DFT results

BaRh2F12 (P-1), sheet, 1 layer | HSE06+D3(BJ) | largest spin moment on one atom 1.138 μB
rhombohedral CaSc₂MoO₆ (R3, no. 146), N_O center (4-fold site), substitution level 1/24 | DFT-PBEsol (remark: doubtful: two programs disagree under PBEsol) | largest spin moment on one atom 1.156 μB
orthorhombic VOCl (vanadium oxymonochloride) (Pmmn, no. 59) | LDA+U | largest spin moment on one atom 1.855 μB [experimental value: ordered moment 1.48 μB (orthorhombic, for V, 4 K)]
trigonal RbGeSbBr₆ (P312, no. 149), Rbᵢ⁰ center, supercell of 27 atoms | WC (remark: doubtful: the cell's symmetry or starting geometry may have kept it from a lower structure) | largest spin moment on one atom 0.573 μB
monoclinic La₂Cu₂O₅ (Cm, no. 8) | HISS | largest spin moment on one atom 0.799 μB
MnC4N6 (P42/mnm) | r2SCAN+rVV10 (remark: not the ground state) | largest spin moment on one atom 4.335 μB [experimental value: MnC4N6 (Pnnm): ordered moment 4.61 μB (for Mn, neutron powder diffraction)]
Li2MoOF5 (Cm), neutral F vacancy (site 2 of 3), 27-atom cell | CAM-B3LYP (remark: doubtful: differences from other cells or methods may come from unequal k-meshes, smearings or other settings) | largest spin moment on one atom 0.961 μB
SrNi2F6 (P-31m), (11-20) surface, 7.8 Å film | DFT-r2SCAN | largest spin moment on one atom 1.752 μB
monoclinic In₂GaAl₄P₇ (Cm, no. 8), V_In⁰ center (site 1 of 2), supercell of 28 atoms | DFT-PBEsol | largest spin moment on one atom 0.250 μB
CuNb₂O₆ (copper(II) niobate), (100) thin film, ≈11-Å-thick layer with the outermost O substituted by S, indices in the ordered crystal's lattice basis | DFT-HSE06 | largest spin moment on one atom 0.766 μB
monoclinic AmI₂ (americium diiodide) (P2₁/c, no. 14) | DFT-r2SCAN | largest spin moment on one atom 6.754 μB
tetragonal Ti₄Ru₂NiAl₉ (P4mm, no. 99), Mn_Ti center (site 4 of 4), substitution level 1/8 | DFT-r2SCAN | largest spin moment on one atom 3.486 μB
monoclinic K₂H₂FeOF₅ (C2/c, no. 15) | r2SCAN+rVV10 | largest spin moment on one atom 4.145 μB
Co3PtNi2 (C2/m), (100) surface, 11.4 Å film | HSE12s (remark: doubtful: the run may have ended in a false, metastable or unconverged electronic or spin state) | largest spin moment on one atom 2.530 μB
Cs2FeH4 (I4/mmm) | r2SCAN+rVV10 | largest spin moment on one atom 2.126 μB
PuSF (P4/nmm) | BEEF-vdW | largest spin moment on one atom 5.093 μB
hexagonal MgGd₃AlS₇ (P6₃, no. 173) | DFT-PBEsol | largest spin moment on one atom 6.925 μB
monoclinic MoOCl₃ (molybdenum trichloride oxide) (C2, no. 5), P_O center, substitution level 1/6 | DFT-r2SCAN (remark: doubtful: the result may have an error that comes from the set-up or the analysis) | largest spin moment on one atom 0.478 μB
ferropseudobrookite (ferrous dititanate), (001) face, film 15.0 angstroms in thickness | r2SCAN+rVV10 | largest spin moment on one atom 3.553 μB
(001)-oriented trirutile nickel tantalate surface, film 18.0 angstroms in thickness | WC | largest spin moment on one atom 1.608 μB
trigonal Ag₂IrF₆ (P3̄1m, no. 162) | DFT-HSE06 | largest spin moment on one atom 0.773 μB
monoclinic K₄IrO₄ (C2/m, no. 12), F_O center, substitution level 1/16 | HISS | largest spin moment on one atom 1.526 μB
(112̄0)-oriented rhombohedral KRhF₆ surface (R3̄m, no. 166), film 7.5 angstroms in thickness | DFT-r2SCAN | largest spin moment on one atom 1.270 μB
trigonal MnPbTeO₆ (P312, no. 149) | PBEsol+SOC (remark: not the ground state) | largest spin moment on one atom 2.657 μB | largest orbital moment on one atom, in size 0.025 μB